Simulation summary

Calculations on AlHf₂InO₆ (space group P4/mmm) with r2SCAN yield a density of states within about 0.2 eV of the Fermi level of 0.046 states/eV per atom.
With PBE, we obtain for CaSrSn2O6 (space group P4/mmm) an elastic constant C33 of 283.1 GPa, an elastic constant C44 of 70.57 GPa, a Poisson's ratio (Hill average) of 0.259, a longitudinal speed of sound in a polycrystal of 6.758 km/s, a transverse speed of sound in a polycrystal of 3.853 km/s and an elastic Debye temperature of 533.2 K.
Experimentally, NbAs2 (C2/m) has a volume of 18.01 Å³/atom (295 K, diffraction). With CHGNet 0.3.0 (machine-learned potential), we obtain for niobium diarsenide (space group C2/m) a volume of 19 Å³/atom.
With HSE06@PBE, we obtain for GeHfO₈PbSi (space group P-1) a calculated smallest direct gap of 2.856 eV.